DFT results

formula  space group  case  method  remark  result  measured
MnCoSi  #62  -  PBEsol  -  near-Fermi-level density of states (DOS, window half-width ≈ 0.4 eV) 0.700 states/eV per atom; spin polarisation near the Fermi level -21.53 %; largest on-site spin moment 2.692 μ_B  ordered moment 2.6 μB (for Mn, 4.2 K, neutron diffraction)
B3 beryllium monosulfide  -  (110) facet, 20.7 Å thick layer  r²SCAN  -  average nearest-neighbor distance 2.087 Å; extent of the slab's atomic coordinates along the surface normal 19.14 Å; minimum atomic pair distance r_min 2.019 Å  -
HfZrSe4  #12  two-dimensional structure, 3-layer slab  LDA  -  E_vac − E_VBM 5.7 eV  -
Al3GaP4  #215  neutral P vacancy, 32-atom host supercell, chemical potentials taken from the elemental phases  r2SCAN+D4  -  defect formation energy 4.7 eV  -
BaTiO3  Amm2  Cl substituting for O (next to 2 Ti), 8.33% Cl  PBE0  doubtful  total magnetic moment per cell 0.500 μ_B; largest on-site spin moment 0.171 μ_B  -
LuVS6  #6  -  vdW-DF-C09  -  near-Fermi-level density of states (DOS, window half-width ≈ 0.2 eV) 0.286 states/eV per atom  -
Nb2OC  #44  neutral Nb vacancy (next to 4 C and 2 O), 36-atom host supercell, chemical potentials taken from the elemental phases  r²SCAN  -  defect formation energy 4.0 eV  -
Sb2SeTe2  #166  two-dimensional structure, 3-layer slab  PBE+D4  doubtful  electron affinity (EA) 3.4 eV  -
Pt3PdSi4  Pm  As substituting for Si (site 1 of 4), 25% As  PBE  -  unit-cell edge length a 5.798 Å; unit-cell parameter b 3.628 Å; c lattice constant 6.069 Å; average bond length at the dopant site (8 nearest neighbors) 2.728 Å; per-atom volume change ΔV/V_0 4.326 %  -
pyrite-type PtBi2  Pa-3  (001) surface, 13.4 Å film  PBE  -  work function φ 4.1 eV  -
Ge4H  -  sheet, with Br for the outermost H  HSE06  -  theoretical energy gap 0.7 eV  -
CdZn2S3  #156  neutral S vacancy (site 6 of 6), 36-atom host supercell, chemical potentials taken from the elemental phases  optB88-vdW  doubtful: it includes the strain energy of another functional's geometry  defect formation energy 4.0 eV  -
Sr2PdO3  #71  neutral O vacancy (next to 2 Pd), 30-atom host supercell, chemical potentials taken from the elemental phases  r²SCAN  doubtful  defect formation energy 3.2 eV  -
W7Mo  #12  neutral interstitial H, Mo-rich case, periodic cell with 32 atoms  PET-OMAD-S (machine-learned potential)  -  defect formation energy 0.7 eV  -
Mg14AgSb  #187  -  r²SCAN  -  unit-cell edge length a 6.272 Å; c lattice constant 10.22 Å  -
Al3PAsSb  #8  neutral Al-on-Sb antisite, 54-atom host supercell, chemical potentials taken from the elemental phases  PBE+D3(BJ)  doubtful: it includes the strain energy of another functional's geometry  defect formation energy 2.4 eV  -
WMoTe4  Pmma  sheet, 1 layer  rVV10  -  theoretical energy gap 1.0 eV  -
TiVGe2  #44  (100) facet, 6.4 Å thick layer  PBEsol  -  surface formation energy 1.8 J/m^2  -
BiSbSeTe2  #160  -  SevenNet-l3i5+D3(BJ) (machine-learned potential)  -  G_H 16.06 GPa; VRH Young's modulus 41.81 GPa; c11 64.89 GPa; c12 25.62 GPa; c13 26.88 GPa; c33 38.50 GPa  -
ruthenia  #136  -  PBE  -  near-Fermi-level density of states (DOS, window half-width ≈ 0.4 eV) 0.631 states/eV per atom  -
δ-GaSe  P63mc  sheet, 2 layers  revPBE+D3(BJ)  -  electron effective mass 0.15 m_e  -
InGaSe3  #160  -  PET-OMat-S+D3(BJ) (machine-learned potential)  -  bulk modulus B 38 GPa  -
LaIrSi3  #107  (100) facet, 6.4 Å thick layer  PBE  -  work function φ 4.1 eV  -
platinum digermanide  #58  (001) facet, 7.3 Å thick layer  PBEsol  -  surface formation energy 1.2 J/m^2  -